Calculated properties

DFT (PBEsol) run on orthorhombic PtRu2Co3Si3 [Amm2, #38] finished: total magnetic moment per atom = 0.46 Bohr magnetons per atom
PBEsol+D3 run on monoclinic ordered Mg0.375Zn0.625O [Pm, #6], +1.5% shear strain between [001] and [010] finished: energy relative to the unstrained structure = 0.302 meV atom⁻¹, τ = 0.550 GPa
DFT (PBE) run on hexagonal NiMg2, at 10 GPa finished: mean atomic volume = 15.2 Å³ per atom; vs expt.: NiMg2 (P6222) at ambient pressure: volume 17.17 Å³/atom (diffraction)
HSE03 run on CsMgF3 [Pm-3m] finished: calculated band gap Eg = 8.76 eV
r2SCAN+D3(BJ) run on cubic CdTe, +0.5% uniaxial strain along [111] finished: calculated band gap Eg = 1.22 eV; vs expt.: unstrained CdTe (F-43m): band gap 1.47 eV (direct)
DFT (PBE) run on Na12Au2CuAgO8 [Amm2], -1% biaxial strain in the (001) plane finished: electron effective mass = 1.05 m_e
MACE-MPA-0 (machine-learned potential) run on VTa2C3 [P-3m1] finished: elastic constant C44 = 222.9 GPa, Poisson's ratio (Hill) = 0.248, longitudinal sound speed in the polycrystalline material = 7.085 km/s, polycrystalline transverse sound velocity = 4.103 km/s, Debye temperature (elastic) = 619.0 K
PET-MAD-S 1.6 (machine-learned potential) run on rhombohedral Pb2NI [R-3m, #166] finished: bulk modulus K = 52 GPa
r2SCAN+D3(BJ) run on trigonal Pt5SSe6Te3 [P3m1, #156], +1% biaxial strain in the (0001) plane, other dimensions held finished: D(E) averaged from about 0.4 eV below to about 0.4 eV above EF = 0.316 states/eV per atom, energy relative to the unstrained structure = 2.973 meV atom⁻¹, mean in-plane stress (negative in compression) = 2.170 GPa
DFT (PBE) run on trigonal VTaC [P3m1, #156] finished: D(E) averaged from about 0.2 eV below to about 0.2 eV above EF = 0.387 states/eV per atom, Fermi velocity averaged over the Fermi surface = 2.570 10⁵ m/s
CHGNet 0.3.0 (machine-learned potential) run on cubic perovskite SnPbO3, -2% uniaxial strain along [001] finished: energy relative to the unstrained structure = 3.535 meV atom⁻¹, uniaxial stress (+ tensile, − compressive) = -4.115 GPa
DFT (PBE) run on monoclinic TiSi3O8 [C2, #5], at 9 GPa (remark: doubtful) finished: electron effective mass = 5.16 m_e
DFT (PBEsol) run on V5C2N3 [R-3m], at 8 GPa finished: D(E) averaged from about 0.2 eV below to about 0.2 eV above EF = 0.606 states/eV per atom
DFT (PBE) run on tetragonal HfGeTi2O8 [P422, #89], at 5 GPa finished: relative volume variation = -2.353 %
DFT (PBEsol) run on rhombohedral ordered Cd0.4Zn0.6S [R3m, #160], +3.6% biaxial strain in the (0001) plane finished: lattice strain Δd/d0 of the (0001) planes = -2.564 %
HSE06 hybrid DFT run on rhombohedral AlIn2ScO6 [R3, #146], at 10 GPa finished: calculated band gap Eg = 4.90 eV
DFT (PBEsol) run on trigonal PbSi3 [P-3m1, #164] finished: D(E) averaged from about 0.2 eV below to about 0.2 eV above EF = 0.176 states/eV per atom
HSE06@PBE run on orthorhombic ordered In0.5Ga0.5P [Pmn2_1, #31], +1% uniaxial strain along [100] finished: calculated band gap Eg = 1.85 eV; vs expt.: unstrained In0.5Ga0.5P (alloy, F-43m): band gap 1.92 eV (298 K, totally disordered alloy, near 1:1 Ga:In)
PBE+D2 run on trigonal Ga6PN5 [P31m, #157], +1.5% biaxial strain in the (0001) plane finished: calculated band gap Eg = 1.30 eV
DFT-LDA run on trigonal ZnSiN2 [P3m1, #156], at 9 GPa finished: softest optical mode frequency at q = 0 (negative if unstable) = 163.6 1/cm
DFT (PBEsol) run on Cd3SeTe2 [I-4m2], at 3 GPa finished: relative volume variation = -5.658 %
PW91 run on cubic TiSe [Pm-3m, #221] finished: mean atomic volume = 16.5 Å³ per atom; vs expt.: TiSe (P63/mmc): volume 17.06 Å³/atom (diffraction)
DFT (PBEsol) run on rhombohedral Ta2NbTi2C5 [R3m, #160], -2% uniaxial strain along [0001] finished: mean atomic volume = 10.5 Å³ per atom
PET-OMat-S+D3(BJ) (machine-learned potential) run on Na2CaOF2 [P4/mmm], +0.5% biaxial strain in the (001) plane finished: energy relative to the unstrained structure = 0.259 meV atom⁻¹, mean in-plane stress (negative in compression) = 0.497 GPa